First-principles data

crystal, symmetry, case, experiment, method, result
ordered Ba₀.₅Sr₀.₅HfO₃, P4/mmm, under 5 GPa, -, DFT-PBE, atomic volume 14.2 Å³ per atom
O₈Si₃Zr, P4̄m2, -, -, DFT (r2SCAN), theoretical smallest valence-to-conduction band gap at the same k-point 5.238 eV
Al₂BInP₄, Pm, -, -, DFT (LDA), volumetric mass density 3.373 g/cm³; mean nearest-neighbor separation 2.188 Å; unit cell dimension a 5.393 Å; lattice constant b 3.697 Å; c-axis lattice parameter 7.493 Å; interaxial angle β in the conventional cell 90.09 °
CoF₂, P4₂/mnm, -, "a = 4.69, c = 3.19 Å (rutile, 300 K, quoted from earlier structural studies), density = 4.46 g/cm³ (tetragonal)", DFT (r2SCAN), unit cell dimension a 4.658 Å; c-axis lattice parameter 3.186 Å; volumetric mass density 4.657 g/cm³; mean nearest-neighbor separation 2.001 Å; shortest Co–neighbor distance in the first coordination shell 2.001 Å; maximum first-shell bond length around cobalt 2.052 Å